Simulation summary

ZrSiO4 (Cmmm) by r2SCANh -> computed direct band gap 2.821 eV
ordered WS1.5Se0.5, nanosheet, +3% uniaxial strain along the shortest lattice vector by HSE06@PBE -> computed direct band gap 2.337 eV
ordered AlP0.5As0.5 (R3m) by HSE06@PBE -> computed direct band gap 2.989 eV
Ta3NbO10 (Pm), +2.4% biaxial strain in the (001) plane by DFT-PBE -> computed direct band gap 2.690 eV
ScInO3 (R3c), constrained to the ScBiO3 lattice by HSE03 -> computed direct band gap 3.130 eV
zinc-blende GaAs (F-43m), ε_[111] = +2%, uniaxial by GW (G0W0 from PBE) -> computed direct band gap 0.798 eV [measured: unstrained GaAs (cubic, F-43m): band gap = 1.42 eV (direct)]
4H-SiC (P63mc), at a pressure of 5 GPa by PBE0@PBE -> computed direct band gap 5.083 eV [measured: SiC (cubic, F-43m) at ambient pressure: smallest direct gap = 6.0 eV (300 K)]
PbSb2O6 (P-31m), +2.4% biaxial strain in the (10-10) plane by HSE06@PBE -> computed direct band gap 3.708 eV
AgYTe2 (P-4m2), at a pressure of 1 GPa by DFT-PBE -> computed direct band gap 1.883 eV
H2Mg2SiO5 (Imm2), biaxially strained by +2% in the (001) plane, cell otherwise fixed by SCAN -> computed direct band gap 5.100 eV
K2CO3 (P63/mmc) by HSE06@PBE -> computed direct band gap 5.083 eV
Janus SnSSe (P3m1) by PBE0@PBE -> computed direct band gap 2.664 eV
ordered GaP0.5As0.5 (Pmc21) by HSE06@PBE -> computed direct band gap 1.629 eV [measured: GaP0.5As0.5 (alloy, F-43m): smallest direct gap = 2.04 eV (polycrystal, 1e+17 carriers per cm³, 300 K, electroreflectance)]
ordered Cd0.25Hg0.25Zn0.5S (P3m1), at a pressure of 4 GPa by HSE06@PBE -> computed direct band gap 1.726 eV
YF3 (Fm-3m) by HSE06@PBE -> computed direct band gap 8.620 eV
monoclinic Na2CO3, ε_biax = +1.2% in the (100) plane by DFT-PBE -> computed direct band gap 3.828 eV
ordered Si0.5Ge0.5 (Cm), shear strain of +0.75% between the [001] and [010] directions by HSE06@PBE -> computed direct band gap 1.058 eV
ordered Sr0.5Ba0.5HfO3 (Cmmm), constrained to the SrBaTi2O6 lattice by PBEsol+U -> computed direct band gap 3.825 eV
M'-YTaO4 (P2/c), -2.25% biaxial strain in the (001) plane, other dimensions held by DFT-HSE06 -> computed direct band gap 6.048 eV [measured: unstrained YTaO4 (C2/c): band gap = 5.0 eV (transmittance)]
rutile-type SiO2 by HSE06@PBE -> computed direct band gap 7.226 eV [measured: optical gap = 8.75 eV (single crystal, 290 K, optical absorption threshold)]
ordered Ba0.5Sr0.5TiO3 (P4mm), ε_biax = +3% in the (001) plane by DFT-PBEsol -> computed direct band gap 1.909 eV [measured: Ba0.5Sr0.5TiO3 (alloy, Pm-3m): smallest direct gap = 3.96 eV (film, optical transmittance)]
Pb2ZrSnO6 (R3m), ε_[0001] = -0.75%, uniaxial by DFT-PBE -> computed direct band gap 2.961 eV
CdZrO3 (R3c), +0.5% biaxial strain in the (10-10) plane by AM05 -> computed direct band gap 2.563 eV
Pb3SnTi2O9 (Pmm2), ε_biax = +3.6% in the (010) plane by DFT-PBE -> computed direct band gap 1.966 eV
Nb2O5 (Cmmm), +2% uniaxial strain along [001] by HSE06@PBE -> computed direct band gap 3.889 eV [measured: unstrained Nb2O5 (orthorhombic, Pbam): band gap = 3.5 eV]
SnPtSe4, nanosheet, in-plane strain: +2.25%, biaxial by DFT-PBE -> computed direct band gap 1.323 eV
ordered Si1.5Ge1.5N4 (R3) by HSE06@PBE -> computed direct band gap 4.705 eV
ordered GaTe0.5Se0.5 (R3m), at a pressure of 1 GPa by HSE06@PBE -> computed direct band gap 0.728 eV [measured: GaTe0.5Se0.5 (alloy, monoclinic, C2/m): band gap = 1.8 eV (nanostructure, photoluminescence)]
InSbSTe2, nanosheet, constrained to the BiSbSTe2 lattice by HSE03 -> computed direct band gap 1.294 eV
Cu8O3S (P-42m), ε_[110] = +2%, uniaxial by DFT-PBEsol -> computed direct band gap 0.634 eV
Sc2Ge2Te5 (P-3m1), under uniaxial strain of -3.6% in the [0001] direction, other dimensions fixed by DFT (LDA) -> computed direct band gap 0.607 eV
Cs2S3 (Cmc21) by HSEsol -> computed direct band gap 2.448 eV